Computed values

Formula & Space group & Case & lab value & Theory & Remark & Highest zone-center phonon frequency [cm-1] \\
\hline
hafnium sulfide (Hf3S) & R-3c & on the lattice of Ti3S & - & r²SCAN & without LO-TO splitting & 540 \\
Ge3Pt6Si & C2/m & +1.6% uniaxial strain along [100] & - & r²SCAN & without LO-TO splitting & 282 \\
STeTi & P-3m1 & - & - & rVV10 & without LO-TO splitting & 331 \\
ZnHgSe2 & Cm & +2% uniaxial strain along [001] & - & LDA & without LO-TO splitting & 215 \\
Hg5S3Te2 & I-4m2 & - & - & MACE-MPA-0 (machine-learned potential) & without LO-TO splitting & 221 \\
WMoIrCo & Pmmm & +2.4% biaxial strain in the (001) plane & - & optPBE-vdW & without LO-TO splitting & 192 \\
Ta3PdZn2 & P4/mmm & - & - & PET-OMat-S (machine-learned potential) & without LO-TO splitting & 220 \\
Rb2ZrCl6 (rubidium hexachlorozirconate) & R-3 & +1.2% biaxial strain in the (11-20) plane & - & HSE06+D3(BJ) & without LO-TO splitting & 338 \\
SiGe & Amm2 & on the lattice of SiSn & Si0.5Ge0.5 (diamond-type random alloy, Fd-3m): highest zone-centre phonon = 490 cm⁻¹ (film, 300 K, Raman scattering) & HSE06 & without LO-TO splitting & 368 \\
AsH2Rb & Cm & on the lattice of CsAsH2 & - & r²SCAN & without LO-TO splitting & 2143 \\
intermetallic HgHf2Ti & P4/mmm & on the lattice of MgHf2Ti & - & r²SCAN & without LO-TO splitting & 222 \\
intermetallic WMo2Cr & F-43m & -2.25% biaxial strain in the (001) plane, other dimensions held & - & r²SCAN & without LO-TO splitting & 291 \\
InAl2NP2 & Cm & - & - & r²SCAN & without LO-TO splitting & 645 \\
intermetallic Ta2Nb2Pt & Cm & +3.6% uniaxial strain along [010], other dimensions held & - & PBEsol & without LO-TO splitting & 227 \\
intermetallic TiNi5 & Cmmm & - & - & HSE06 & without LO-TO splitting & 277 \\
C4N6 & Cmce & - & - & HSE06+D3(BJ) & without LO-TO splitting & 2400 \\